Computed values

strontium zirconate (space group Imma), biaxially strained by -1.6% in the (001) plane by HSE06@PBE => computed direct gap E_g,dir 5.539 eV
lead metaantimonate (space group R3) by SevenNet-l3i5 (machine-learned potential) => single-crystal elastic constant C44 28.25 GPa, Poisson's ratio ν_H in the Hill approximation 0.285, longitudinal sound speed in the polycrystalline material 2.994 km/s, transverse acoustic velocity v_T in polycrystalline form 1.642 km/s, Debye temperature from elastic wave velocities 219.8 K
Ag3Cu3Sn2 (space group Amm2) by DFT (PBE) => ΔE_f 0.04 eV atom⁻¹
CoNiSn2 (space group P4/mmm) by DFT (PBE) => ρ 9.209 g/cc, avg. NN distance r_NN 2.746 Å, lattice parameter a 3.170 Å, unit-cell edge length c 6.371 Å, average Sn-site bond length (14 nearest neighbors) 2.932 Å
platinum disulfide (space group P-3m1) by PET-OMat-S+D3(BJ) (machine-learned potential) => volume per atom 17.3 Å³ per atom; vs experimental value: volume = 18.26 Å³/atom (diffraction)
Ta4Nb3C7 (space group R3m), biaxially strained by -2% in the (0001) plane by PET-OMat-S (machine-learned potential) => E(ε) − E(0) 14.97 meV per atom, mean in-plane stress σ_∥ (positive = tensile) -11.08 GPa
SnSi2O6 (space group C2), biaxially strained by +1.2% in the (010) plane by rigid-ion Morse (force field) => E(ε) − E(0) 0.912 meV per atom, mean in-plane stress σ_∥ (positive = tensile) 0.859 GPa
zirconium germanate (space group C2/m) by HSE06 hybrid DFT => computed direct gap E_g,dir 5.607 eV
AlB3N2P2 (space group Imm2) by PBE+D3(BJ) => volume per atom 14.0 Å³ per atom
cubic Laves phase NaPt2 by r2SCAN meta-GGA => volume per atom 17.6 Å³ per atom; vs experimental value: volume = 17.45 Å³/atom (diffraction)
Au10NiPb3O12 (space group C2) by PBE+U => ΔE_f -0.61 eV atom⁻¹
Nb3CN2 (space group P-3m1) by DFT (PBE) (remark: doubtful: it includes the strain energy of another functional's geometry) => ΔE_f -0.91 eV atom⁻¹
Bi3SbTe6, free-standing 2D crystal, ε = +2.4% along the shortest lattice translation, zero transverse strain by revPBE+D3(BJ) => ionization potential 5.12 eV
Al6P5As (space group P3m1) by SevenNet-0 (machine-learned potential) (remark: without LO-TO splitting) => highest phonon wavenumber at q = 0 (without LO–TO splitting) 413 cm⁻¹
Co2PtPdSi2 (space group P-4m2), ε_[001] = +4.5%, uniaxial by DFT (PBE) => mean density of states in a window of roughly ±0.2 eV centred on E_F 0.547 states/eV per atom, E(ε) − E(0) 19.88 meV per atom, uniaxial stress (tension positive) 10.05 GPa
RuFe (space group Pm-3m) by DFT (PBE) => ρ 10.08 g/cc, avg. NN distance r_NN 2.561 Å, lattice parameter a 2.957 Å, average Fe-site bond length (8 nearest neighbors) 2.561 Å
Li2TaNbO6 (space group R3) by DFT (PBE) => hole conductivity effective mass (directional harmonic mean) 1.911 mₑ
Ta3NbN4O4 (space group Cm) by PET-OMat-S (machine-learned potential) => softest optical mode frequency at q = 0 (negative if unstable) 73.59 cm⁻¹
HfZr (space group P-6m2), biaxially strained by +3% in the (0001) plane by DFT-LDA => softest optical mode frequency at q = 0 (negative if unstable) 81.96 cm⁻¹
zirconia (space group P42/nmc), biaxially strained by -1.5% in the (001) plane by SevenNet-l3i5 (machine-learned potential) => E(ε) − E(0) 8.579 meV per atom, mean in-plane stress σ_∥ (positive = tensile) -7.823 GPa
Hf2Ti2S7Se (space group Cm) by DFT (PBEsol) (remark: doubtful: the gap is so narrow that the bands may be crossed or inverted) => computed direct gap E_g,dir 0.128 eV
Nb2CN (space group P4/mmm) by SCAN => mean density of states in a window of roughly ±0.2 eV centred on E_F 0.438 states/eV per atom, ⟨v_F⟩ 7.929 10⁵ m/s
Ge3Si2 (space group R3m) by DFT (PBE) => lattice parameter a 3.982 Å, unit-cell edge length c 48.74 Å, ρ 4.080 g/cc, avg. NN distance r_NN 2.422 Å, d_min(Ge–first shell) 2.425 Å, maximum distance from Ge to its first-shell neighbors 2.490 Å
diplatinum silicide (space group I4/mmm) by DFT (PBE) (remark: without LO-TO splitting) => highest phonon wavenumber at q = 0 (without LO–TO splitting) 331 cm⁻¹